DFT results

crystal & space group & method & result & measured \\
\hline
Ba2Zn3Si & Fmmm, no. 69 & r2SCAN & C44 19.9 GPa; C55 26.9 GPa; C66 22.9 GPa & - \\
Ba4Sb2O9 & P63/m, no. 176 & r2SCAN & volume per atom 18 Å³/atom & - \\
ScIr6Ga5 & Cmmm, no. 65 & r2SCAN & partial DOS of Sc 3d states at EF per eV and Sc atom 0.16; partial DOS of Ir 5d states at EF per eV and Ir atom 0.44; partial DOS of Ga 4s states at EF per eV and Ga atom 0.016; partial DOS of Ga 4p states at EF per eV and Ga atom 0.099 & - \\
YPd9In2 & P4/mmm, no. 123 & r2SCAN & shortest Pd–Pd distance 2.80 Å; NN Pd–In separation 2.81 Å; NN Y–Pd separation 2.86 Å & - \\
Sr2ZrNbO6 & P4/mmm, no. 123 & r2SCAN & K0 175 GPa & - \\
Hf4AlP & I422, no. 97 & r2SCAN & D(EF) 0.34 per eV per atom & - \\
ScGaTeO6 & P-31c & r2SCAN & bulk modulus divided by modulus of rigidity 1.89; longitudinal elastic wave velocity (vl) 7.37 km/s; shear-wave speed cs 4.11 km/s; average elastic wave velocity vm 4.57 km/s; Debye temperature (ΘD) 609 K; κph,min 1.7 W/(m K) & - \\
CaLaPt4In2 & P-6m2, no. 187 & r2SCAN & n(La 5d) per atom summed over filled states 2.1; occupied La 5d band center relative to the Fermi level -2.83 eV; n(La 4f) per atom summed over filled states 0.2; occupied La 4f band center relative to the Fermi level -2.39 eV; n(Pt 5d) per atom summed over filled states 9.1; occupied Pt 5d band center relative to the Fermi level -2.98 eV & - \\
Sr2CaWO6 & C2/m, no. 12 & r2SCAN & theoretical bandgap energy 3.5 eV & Sr2CaWO6 (P21/c): band gap 3.6 eV (powder, diffuse reflectance) \\
In2O(PO4) & P-1, no. 2 & r2SCAN & zz component of the P electric-field-gradient tensor in its principal axis system 1.03 ×10²¹ V/m²; P quadrupolar asymmetry parameter ηQ 0.63 & - \\
SrMgZn & P4/nmm, no. 129 & r2SCAN & n(Zn 3d) per atom summed over filled states 10; occupied Zn 3d band center relative to the Fermi level -7.20 eV & - \\
HgAsP & Cm, no. 8 & HSE06 & theoretical E_gap with SO coupling 0.00 eV & - \\